Simulation summary

Task: estimate the PBE result for a neutral N interstitial in β-Si3N4 (P63/m) (28-atom cell).
Answer: calculated widest DOS gap near the Fermi level E$_F$ 1.947 eV and calculated electronic gap between occupied and empty levels 0.687 eV
Measurements on undoped Si3N4 (amorphous) find a band gap of 5.0 eV (stoichiometric).

Q: What does PBE0@PBE give for B$_2$NP (P3m1, #156)?
A: The calculated widest DOS gap near the Fermi level E$_F$ is 1.671 eV and the calculated electronic gap between occupied and empty levels is 1.671 eV.

Q: What does HSE06 give for spinel CdGa2O4 (Fd-3m)?
A: The calculated widest DOS gap near the Fermi level E$_F$ is 3.413 eV and the calculated electronic gap between occupied and empty levels is 3.413 eV.
As measured, it has a band gap of 3.5 eV (powder, diffuse reflectance).

Task: estimate the HSE06 result for an arsenic substitutional on oxygen in HLaO (P4/nmm, #129) (substituted fraction x = 1/8) (remark: doubtful).
Answer: calculated widest DOS gap near the Fermi level E$_F$ 1.375 eV, total spin magnetic moment of the cell 0.000 μB and max. atomic spin moment m$_s$ 0.000 μB